{"compound": "V5Cu", "space_group": "Cmmm", "method": "r2SCAN meta-GGA", "volume per atom [Å^3/atom]": 13.0}
{"compound": "CrPtNi3", "space_group": "C2/m", "method": "r2SCAN meta-GGA", "volume per atom [Å^3/atom]": 11.6}
{"compound": "Mg2RhAu", "space_group": "Fm-3m", "method": "r2SCAN meta-GGA", "volume per atom [Å^3/atom]": 15.8}
{"compound": "orthorhombic LuFeO3", "space_group": "Pnma", "lab value": "volume = 10.94 Å³/atom (diffraction)", "method": "SevenNet-0 (machine-learned potential)", "volume per atom [Å^3/atom]": 11.2}
{"compound": "Al5InN5As", "space_group": "Cm", "method": "r2SCAN meta-GGA", "volume per atom [Å^3/atom]": 12.7}
{"compound": "BaSi", "space_group": "Pnma", "lab value": "BaSi (Cmcm): volume = 30.97 Å³/atom (diffraction)", "method": "SevenNet-0 (machine-learned potential)", "volume per atom [Å^3/atom]": 31.8}
{"compound": "Mg2In7", "space_group": "P-31m", "method": "DFT (PBEsol)", "volume per atom [Å^3/atom]": 24.5}
{"compound": "La2SnO5", "space_group": "Pbam", "method": "DFT (PBEsol)", "volume per atom [Å^3/atom]": 13.4}
{"compound": "Sc6Ru4CuAu", "space_group": "I4/mmm", "method": "SevenNet-0 (machine-learned potential)", "volume per atom [Å^3/atom]": 17.4}
{"compound": "hexagonal CdTe", "lab value": "CdTe (F-43m): volume = 34.01 Å³/atom (diffraction)", "method": "Stillinger-Weber (force field)", "volume per atom [Å^3/atom]": 34.0}
{"compound": "Nb3V", "space_group": "Fm-3m", "method": "r2SCAN meta-GGA", "volume per atom [Å^3/atom]": 16.9}
{"compound": "SiSn", "space_group": "P4322", "method": "DFT (PBEsol)", "volume per atom [Å^3/atom]": 26.7}
{"compound": "Y4HfZrC6", "space_group": "C2/m", "method": "PET-MAD-S 1.6 (machine-learned potential)", "volume per atom [Å^3/atom]": 15.2}
{"compound": "Sc5Ag4Zn", "space_group": "P4/mmm", "method": "r2SCAN meta-GGA", "volume per atom [Å^3/atom]": 19.6}
{"compound": "Zr3TiS4Se4", "space_group": "Cm", "method": "r2SCAN+D3(BJ)", "volume per atom [Å^3/atom]": 23.5}
{"compound": "Pd2Au3Sn2", "space_group": "C2/m", "method": "PET-OMat-S (machine-learned potential)", "volume per atom [Å^3/atom]": 18.7}